{"compound": "LaAg2In2", "space_group": "I4/mmm, No. 139", "method": "DFT-r2SCAN", "DOS within ~0.4 eV of E_F [states/eV per atom]": 0.567}
{"compound": "AuAg", "space_group": "R-3m, No. 166", "method": "MS2", "DOS within ~0.4 eV of E_F [states/eV per atom]": 0.271}
{"compound": "Ti3Sn", "space_group": "Pmmn, No. 59", "method": "DFT-PBEsol", "DOS within ~0.4 eV of E_F [states/eV per atom]": 1.115}
{"compound": "Sc3ZnN", "space_group": "Pm-3m, No. 221", "method": "r²SCAN-L", "DOS within ~0.4 eV of E_F [states/eV per atom]": 0.774}
{"compound": "ZrSnS2TeSe", "space_group": "Pm, No. 6", "system": "periodic 2/2 multilayer", "method": "r²SCAN+D3(BJ)", "DOS within ~0.4 eV of E_F [states/eV per atom]": 0.178}
{"compound": "Hf4ZnSn", "space_group": "P4/mmm, No. 123", "system": "periodic 1/1 multilayer", "method": "DFT-HSE06", "DOS within ~0.4 eV of E_F [states/eV per atom]": 0.434}
{"compound": "cubic barium metaplumbate", "method": "DFT (LDA)", "DOS within ~0.4 eV of E_F [states/eV per atom]": 0.499}
{"compound": "Sc2NiPd", "space_group": "P4/mmm", "system": "4 + 4 superlattice", "method": "DFT-PBEsol", "DOS within ~0.4 eV of E_F [states/eV per atom]": 0.719}
{"compound": "cubic perovskite CaNbO3", "space_group": "Pm-3m", "method": "DFT-PBEsol", "DOS within ~0.4 eV of E_F [states/eV per atom]": 0.238, "Voigt–Reuss–Hill shear modulus [GPa]": 69.82, "VRH Young's modulus [GPa]": 186.9, "single-crystal elastic constant C11 [GPa]": 400.6, "single-crystal elastic constant C12 [GPa]": 88.32, "single-crystal elastic constant C44 [GPa]": 37.93}
{"compound": "ordered Nb3Te0.5S0.5", "space_group": "F4132, No. 210", "system": "periodic 2/2 multilayer", "method": "DFT-PBEsol", "DOS within ~0.4 eV of E_F [states/eV per atom]": 0.588}
{"compound": "BaMg3Ag2", "space_group": "P6/mmm, No. 191", "method": "DFT-HSE06", "DOS within ~0.4 eV of E_F [states/eV per atom]": 0.481}
{"compound": "LaCuHgAu", "space_group": "Amm2", "system": "1 + 1 superlattice", "method": "vdW-DF-C09", "DOS within ~0.4 eV of E_F [states/eV per atom]": 0.578}
{"compound": "VAu2", "space_group": "Immm, No. 71", "method": "vdW-DF-cx", "DOS within ~0.4 eV of E_F [states/eV per atom]": 1.017, "spin polarisation in the vicinity of the Fermi level [%]": 65.96, "maximum local spin moment [μ_B]": 1.600}
{"compound": "rock-salt InN", "space_group": "Fm-3m", "method": "rev-vdW-DF2", "DOS within ~0.4 eV of E_F [states/eV per atom]": 0.197}
{"compound": "Ga2AsSb", "space_group": "R-3m", "method": "r²SCAN-L", "DOS within ~0.4 eV of E_F [states/eV per atom]": 0.456}
{"compound": "Y2GaSn2", "space_group": "Immm, No. 71", "method": "r²SCAN+D3(BJ)", "DOS within ~0.4 eV of E_F [states/eV per atom]": 0.477}
{"compound": "ordered Ru2Si0.5Ge0.5", "space_group": "Pmc21, No. 26", "system": "periodic 1/1 multilayer", "method": "DFT-HSE06", "DOS within ~0.4 eV of E_F [states/eV per atom]": 0.548}
{"compound": "NbSeS", "space_group": "R-3m, No. 166", "system": "periodic 2/2 multilayer", "method": "GFN1-xTB (tight binding)", "DOS within ~0.4 eV of E_F [states/eV per atom]": 1.097}
{"compound": "PdTeSe", "space_group": "P-3m1, No. 164", "system": "periodic 4/4 multilayer", "method": "DFT (LDA)", "DOS within ~0.4 eV of E_F [states/eV per atom]": 0.433}
{"compound": "L10 CoNi", "system": "periodic 1/1 multilayer", "expt.": "CoNi (alloy, Fm-3m): ordered moment = 1.8 μB (for Co, neutron diffuse scattering)", "method": "PBEsol+SOC", "DOS within ~0.4 eV of E_F [states/eV per atom]": 1.187, "maximum local spin moment [μ_B]": 1.648, "maximum magnitude of the site-projected orbital moment [μ_B]": 0.081}
{"compound": "3R-niobium diselenide", "space_group": "R3m, No. 160", "method": "DFT (LDA)", "DOS within ~0.4 eV of E_F [states/eV per atom]": 0.718}
{"compound": "Ni6SnSb", "space_group": "Fm-3m", "system": "1 + 1 superlattice", "method": "MS2", "DOS within ~0.4 eV of E_F [states/eV per atom]": 0.690}
{"compound": "LaScZr2P4", "space_group": "P2/m, No. 10", "system": "periodic 1/1 multilayer", "method": "DFT (LDA)", "DOS within ~0.4 eV of E_F [states/eV per atom]": 0.399}
{"compound": "Ta8MnFeP2", "space_group": "P422, No. 89", "system": "periodic 1/1 multilayer", "method": "PBEsol+SOC", "DOS within ~0.4 eV of E_F [states/eV per atom]": 0.877, "maximum local spin moment [μ_B]": 0.608, "maximum magnitude of the site-projected orbital moment [μ_B]": 0.047}
{"compound": "ScZr3P2", "space_group": "I4mm, No. 107", "method": "LAK", "DOS within ~0.4 eV of E_F [states/eV per atom]": 0.581}
{"compound": "TiRh2Si", "space_group": "I4/mmm, No. 139", "method": "DFT-PBEsol", "DOS within ~0.4 eV of E_F [states/eV per atom]": 0.547}
{"compound": "A15 Mo3Al", "space_group": "Pm-3n, No. 223", "method": "DFT-r2SCAN", "DOS within ~0.4 eV of E_F [states/eV per atom]": 0.418}
{"compound": "BaLu2O2", "space_group": "I4/mmm, No. 139", "method": "SCAN", "DOS within ~0.4 eV of E_F [states/eV per atom]": 0.457}
{"compound": "TaMoIr4Co2", "space_group": "Pm, No. 6", "system": "periodic 1/1 multilayer", "method": "BEEF-vdW", "DOS within ~0.4 eV of E_F [states/eV per atom]": 0.718}
{"compound": "α-ZrSi", "space_group": "Pnma", "method": "DFT-PBEsol", "DOS within ~0.4 eV of E_F [states/eV per atom]": 0.311}
{"compound": "ordered Ta0.5Nb0.5S2", "space_group": "P-6m2, No. 187", "system": "periodic 1/1 multilayer", "method": "HSE06+D3(BJ)", "DOS within ~0.4 eV of E_F [states/eV per atom]": 0.560}
{"compound": "MgFePd2", "space_group": "Pmmm", "method": "DFT-PBEsol", "remark": "not the ground state", "DOS within ~0.4 eV of E_F [states/eV per atom]": 0.728, "spin polarisation in the vicinity of the Fermi level [%]": -65.94, "maximum local spin moment [μ_B]": 3.049, "M_orb for the most magnetic atomic species [μ_B]": 0.064}